Simulation summary

| Compound | Space group | Case | Theory | Result | experimental value |
|---|---|---|---|---|---|
| NaCrWS$_{4}$ | P2/m | - | MACE-MPA-0 (machine-learned potential) | shear modulus (Hill average) 21.09 GPa; Young's modulus (Hill average) 54.79 GPa | - |
| In$_{3}$AlO$_{6}$ | R3 | - | MACE-MPA-0 (machine-learned potential) | shear modulus (Hill average) 75.54 GPa; Young's modulus (Hill average) 196.6 GPa; elastic constant C11 295.7 GPa; elastic constant C12 138.8 GPa; elastic constant C13 100.5 GPa; elastic constant C33 234.3 GPa | - |
| rock-salt ZrN | - | - | PET-OMat-S (machine-learned potential) | shear modulus (Hill average) 129.1 GPa; Young's modulus (Hill average) 328.1 GPa; elastic constant C11 485.1 GPa; elastic constant C12 115.6 GPa; elastic constant C44 101.2 GPa | shear modulus = 153 GPa (rock salt, average shear modulus), Young's modulus = 510 GPa (fcc), C11 = 471 GPa (295 K, neutron scattering), C12 = 88 GPa (rock salt), C44 = 138 GPa (295 K, neutron scattering) |
| CuScTe$_{2}$ | R-3m | - | PET-OMAD-S (machine-learned potential) | shear modulus (Hill average) 22.92 GPa; Young's modulus (Hill average) 61.57 GPa; Poisson's ratio (Hill average) 0.343; longitudinal speed of sound in a polycrystal 3.840 km/s; transverse speed of sound in a polycrystal 1.877 km/s; elastic Debye temperature 220.1 K | - |
| Cu3In | Pm-3m | - | PET-MAD-S 1.6 (machine-learned potential) | shear modulus (Hill average) 45.76 GPa; Young's modulus (Hill average) 121.1 GPa; elastic constant C11 147.7 GPa; elastic constant C12 96.93 GPa; elastic constant C44 67.89 GPa; Poisson's ratio (Hill average) 0.323 | - |
| MoRuSe$_{2}$Te$_{2}$ | P2/m | - | PET-OMat-S (machine-learned potential) | shear modulus (Hill average) 54.58 GPa; Young's modulus (Hill average) 137.2 GPa | - |
| TiMoRuCo | Pmmm | - | PET-OMat-S (machine-learned potential) | shear modulus (Hill average) 42.15 GPa; Young's modulus (Hill average) 118.1 GPa; Poisson's ratio (Hill average) 0.401; longitudinal speed of sound in a polycrystal 5.331 km/s; transverse speed of sound in a polycrystal 2.165 km/s; elastic Debye temperature 302.6 K | - |
| cubic AlN | F-43m | - | LDA | shear modulus (Hill average) 123.2 GPa; Young's modulus (Hill average) 309.9 GPa; elastic constant C11 301.3 GPa; elastic constant C12 168.3 GPa; elastic constant C44 186.1 GPa | AlN (P63mc): shear modulus = 137 GPa (ceramic, 298 K); AlN (hexagonal, P63mc): Young's modulus = 330 GPa |
| SiSn | Fm-3m | - | PET-OMAD-S (machine-learned potential) | shear modulus (Hill average) 28.56 GPa; Young's modulus (Hill average) 75.79 GPa; energy relative to the Pmm2 structure 123.8 meV/atom; Poisson's ratio (Hill average) 0.327; longitudinal speed of sound in a polycrystal 4.442 km/s; transverse speed of sound in a polycrystal 2.253 km/s | - |
| Li$_{4}$CoCuIn$_{2}$ | R3m | - | MACE-MPA-0 (machine-learned potential) | shear modulus (Hill average) 28.74 GPa; Young's modulus (Hill average) 71.61 GPa; elastic constant C11 97.84 GPa; elastic constant C12 27.54 GPa; elastic constant C13 17.01 GPa; elastic constant C33 103.7 GPa | - |
| FeCo$_{2}$Te$_{4}$ | C2/m | - | PET-OMat-S (machine-learned potential) | shear modulus (Hill average) 43.95 GPa; Young's modulus (Hill average) 101.1 GPa; Poisson's ratio (Hill average) 0.150; longitudinal speed of sound in a polycrystal 3.606 km/s; transverse speed of sound in a polycrystal 2.313 km/s; elastic Debye temperature 279.8 K | - |
| Ni$_{2}$NCl | P-4m2 | - | PET-OMat-S (machine-learned potential) | shear modulus (Hill average) 14.91 GPa; Young's modulus (Hill average) 42.05 GPa; Poisson's ratio (Hill average) 0.411; longitudinal speed of sound in a polycrystal 4.353 km/s; transverse speed of sound in a polycrystal 1.696 km/s; elastic Debye temperature 241.2 K | - |
| YPb3 | Pm-3m | - | PET-MAD-S 1.6 (machine-learned potential) | shear modulus (Hill average) 6.89 GPa; Young's modulus (Hill average) 19.81 GPa; elastic constant C11 54.78 GPa; elastic constant C12 50.41 GPa; elastic constant C44 14.14 GPa; Poisson's ratio (Hill average) 0.436 | - |
| Ba$_{3}$SiS | Pm-3m | - | SevenNet-0 (machine-learned potential) | shear modulus (Hill average) 13.45 GPa; Young's modulus (Hill average) 33.86 GPa; elastic constant C11 65.19 GPa; elastic constant C12 2.43 GPa; elastic constant C44 7.00 GPa; Poisson's ratio (Hill average) 0.258 | - |
| delta-MoC | - | at 3 GPa | PET-OMAD-S (machine-learned potential) | shear modulus (Hill average) 118.5 GPa; Young's modulus (Hill average) 318.8 GPa; elastic constant C11 662.8 GPa; elastic constant C12 183.9 GPa; elastic constant C44 70.88 GPa; Poisson's ratio (Hill average) 0.345 | MoC (hexagonal) at ambient pressure: Poisson's ratio = 0.204 |
| Mg$_{2}$SnSiO$_{6}$ | R3 | - | GGA-PBE | shear modulus (Hill average) 88.48 GPa; Young's modulus (Hill average) 222.9 GPa; elastic constant C11 330.3 GPa; elastic constant C12 126.8 GPa; elastic constant C13 65.12 GPa | - |
| simple cubic Bi | Pm-3m | - | SevenNet-0 (machine-learned potential) | shear modulus (Hill average) 20.49 GPa; Young's modulus (Hill average) 53.05 GPa; elastic constant C11 110.3 GPa; elastic constant C12 9.37 GPa; elastic constant C44 10.04 GPa; Poisson's ratio (Hill average) 0.294 | Bi (R-3m): shear modulus = 12 GPa, Young's modulus = 31.7 GPa (298 K), Poisson's ratio = 0.33 (polycrystal, 295 K) |
| PdFe | P4/mmm | on the lattice of NiFe | CHGNet 0.3.0 (machine-learned potential) | shear modulus (Hill average) 83.54 GPa; Young's modulus (Hill average) 237.0 GPa; elastic constant C11 795.2 GPa; elastic constant C12 292.1 GPa; elastic constant C13 423.8 GPa; elastic constant C33 533.5 GPa | - |
| ZrTi$_{2}$VSi$_{8}$ | Pmm2 | - | MACE-MPA-0 (machine-learned potential) | shear modulus (Hill average) 95.41 GPa; Young's modulus (Hill average) 230.6 GPa; Poisson's ratio (Hill average) 0.209; longitudinal speed of sound in a polycrystal 7.664 km/s; transverse speed of sound in a polycrystal 4.650 km/s; elastic Debye temperature 627.3 K | - |
| Au$_{2}$GaAlO$_{4}$ | P-3m1 | - | SevenNet-l3i5 (machine-learned potential) | shear modulus (Hill average) 57.61 GPa; Young's modulus (Hill average) 155.1 GPa; elastic constant C11 243.3 GPa; elastic constant C12 111.0 GPa; elastic constant C13 112.5 GPa; elastic constant C33 384.5 GPa | - |
| RuRhNi | P3m1 | - | PET-OMat-S (machine-learned potential) | shear modulus (Hill average) 126.4 GPa; Young's modulus (Hill average) 322.3 GPa; elastic constant C11 444.6 GPa; elastic constant C12 157.5 GPa; elastic constant C13 125.3 GPa; elastic constant C33 447.0 GPa | - |
| InFe3O6 | R3 | - | PET-OMat-S (machine-learned potential) | shear modulus (Hill average) 69.95 GPa; Young's modulus (Hill average) 184.8 GPa; elastic constant C11 294.2 GPa; elastic constant C12 141.0 GPa; elastic constant C13 117.9 GPa; elastic constant C33 227.5 GPa | - |
| InGaTe$_{2}$ | P-6m2 | - | PBE+D3(BJ) | shear modulus (Hill average) 14.80 GPa; Young's modulus (Hill average) 36.95 GPa; elastic constant C11 59.58 GPa; elastic constant C12 17.29 GPa; elastic constant C13 10.16 GPa; elastic constant C33 35.11 GPa | - |
| ScInN$_{2}$ | R-3m | - | GGA-PBEsol | shear modulus (Hill average) 109.9 GPa; Young's modulus (Hill average) 277.0 GPa; elastic constant C11 379.8 GPa; elastic constant C12 111.0 GPa; elastic constant C13 99.41 GPa | - |